DFT results

SrMnNiGa₂ (C2) by HSE06 hybrid DFT => magnetic moment 0.8 μ_B/atom
BaVCl₆ (R3̄), collinear up-up-down state by DFT (PBEsol) => average nearest-neighbor distance 2.409 angstrom
V₂NiAl₂B₂ (Cmmm), -1% isotropic strain within the (001) plane by r2SCAN meta-GGA => density of states within about 0.2 eV of the Fermi energy 0.575 states/eV per atom, strain energy per atom 2.636 meV atom⁻¹, half-trace of the in-plane stress tensor (compression negative) -4.025 GPa
HfVCoSi2 (I-4m2) by r2SCAN meta-GGA (remark: doubtful: it relaxed to a cell whose proportions differ from the given one's by over 8%) => formation energy 0.0 eV/atom
C₁₀H₈Cl₂CuI₂N₂ (P1̄) by HSEsol (remark: doubtful) => mh* (harmonic average over directions) 1.549 m0
Hf3SiO8 (I-42m) by vdW-DF2 => mh* (harmonic average over directions) 2.433 m0
AlB2-type niobium diboride (P6/mmm) by LAK => cell volume per atom 10 A^3/atom
Magnéli phase W₁₀O₂₉ by mBEEF => density of states within about 0.4 eV of the Fermi energy 0.112 states/eV per atom
InI3, sheet by HSE06 hybrid DFT => electron affinity (EA) 4.2 eV
LaPt3 (Pm-3m) by DFT (PBEsol) => density 16.62 g/cc, average nearest-neighbor distance 2.946 angstrom, lattice constant a 4.167 angstrom, average distance from the La site to its 12 nearest neighbors 2.946 angstrom [measured: a = 4.074 Å (diffraction)]
V₃B₂ (P4/mbm), +0.8% isotropic strain within the (001) plane by r2SCAN meta-GGA => lattice constant a 5.752 angstrom, c-axis lattice parameter 2.996 angstrom, density 5.845 g/cc, average nearest-neighbor distance 2.094 angstrom, minimum first-shell distance around B 1.799 angstrom, longest B–X distance (X = first-shell neighbor) 1.799 angstrom [measured: unstrained V3B2 (P4/mbm): a = 5.746, c = 3.032 Å; unstrained V3B2 (U3Si2 type, P4/mbm): density = 5.6 g/cm³]
Hg₂SnS₂Te (I4/mmm), P = 3 GPa by EV93 => calculated energy gap 0.0 eV